Computed values

Crystal  Space group  Case  Method  Remark  Result  expt.
trigonal SrMg2Bi2  P-3m1  -  r²SCAN0  -  theoretical band gap Eg 2.16 eV  -
tetragonal LaCo2B2  I4/mmm  [001] axis strained uniaxially by +1%  GGA-PBEsol  -  lattice constant a 3.550 Å; length of lattice vector c 10.23 Å; density 7.167 g/cc; ⟨dNN⟩ 2.183 Å; shortest bond length from La to its first coordination sphere 3.035 Å; largest La–ligand distance in the first coordination shell 3.550 Å  unstrained LaCo2B2 (I4/mmm): a = 3.61, c = 10.2 Å (polycrystal, powder X-ray diffraction)
vacancy-ordered double perovskite Cs2TeI6  -  at 0.5 GPa  GGA-PBEsol  -  V/N 41.9 Å³ per atom  -
NbAu7  Im-3m  -  GGA-PBEsol  doubtful: the cell and its end members may not have kept one structure  ΔH_mix from the Im-3m end members Nb and Au 155.8 meV atom⁻¹  -
Pt  Fm-3m  -  GGA-PBE  -  V/N 15.6 Å³ per atom  volume = 15.08 Å³/atom (diffraction)
InAl2P3  I-4m2  on the lattice of InAl2As3  PBE0@PBE  -  theoretical band gap Eg 2.76 eV  -
B1 ScP  -  at 8 GPa  r²SCAN  -  electron-phonon coupling constant λ 0.102; electronic MFP λe (T = 300 K) 38.68 nm  -
tetragonal ordered InP0.75As0.25  I-42m  -  revTPSS  doubtful: it includes the strain energy of another functional's geometry  ΔEf -0.16 eV/atom  -
tetragonal Na2HgO2  I4/mmm  -  PBEsol+D3  doubtful: it includes the strain energy of another functional's geometry  ΔEf -1.15 eV/atom  -
GaSb-I  -  at 2 GPa  PET-OMAD-S (machine-learned potential)  without LO-TO splitting  ω_max(Γ) 225 cm-1  GaSb (F-43m): highest zone-centre phonon = 226 cm⁻¹ (by Raman scattering, on a bulk sample)
Ti2Ag  I4/mmm  +1.5% biaxial strain in the (001) plane  PET-OMAD-S (machine-learned potential)  -  V/N 16.6 Å³ per atom  -
NaCl-type ScS  -  [110] axis strained uniaxially by +0.75%  PET-MAD-S 1.6 (machine-learned potential)  -  V/N 17.8 Å³ per atom  unstrained ScS (Fm-3m): volume = 17.23 Å³/atom (diffraction)
cubic CrMo  Pm-3m  -  LAK  -  V/N 14.1 Å³ per atom  -
antifluorite K2Se  -  at 4 GPa  HSE  -  theoretical band gap Eg 3.36 eV  -
NiAs-type AuSn  -  (11-20)-plane biaxial strain: +3%  GGA-PBE  doubtful  strain energy Es 9.288 meV atom⁻¹  -
L12 Ni3Ge  Pm-3m  at 8 GPa  r²SCAN  -  lowest zone-center optical phonon frequency (negative if imaginary) 184.8 cm-1  -
MAX-phase Nb2GaC  -  -  r²SCAN  -  V/N 14.4 Å³ per atom  -
InAlP2  P-4m2  on the lattice of GaAlP2  LDA  -  CBM effective mass 0.32 m₀  -
tetragonal InAl2NAs2  I-4m2  +2% biaxial strain in (001), no Poisson relaxation  r²SCAN  -  strain energy Es 10.11 meV atom⁻¹; mean biaxial stress (tension positive) 4.142 GPa  -
orthorhombic TaWSi4  Cmmm  -  GGA-PBEsol  -  ΔEf -0.48 eV/atom  -
trigonal PtCuAl3  P3m1  -  EAM (force field)  without LO-TO splitting  ω_max(Γ) 332 cm-1  -
hexagonal NbMoCo6  P-6m2  -  GGA-PBEsol  -  C33 534.3 GPa; C44 127.1 GPa; Hill-averaged Poisson ratio 0.283; longitudinal acoustic velocity (polycrystalline average) 6.874 km s⁻¹; transverse elastic wave velocity in the polycrystal 3.784 km s⁻¹; Debye temperature from elastic constants 559.8 K  -
Zn2SeS  P-4m2  -  PET-OMAD-S (machine-learned potential)  -  V/N 20.7 Å³ per atom  -
cubic Nb  Im-3m  at 2 GPa  GGA-PBEsol  -  density of states within about 0.2 eV of the Fermi energy 1.504 states/eV per atom; ⟨vF⟩ 5.691 10⁵ m/s  -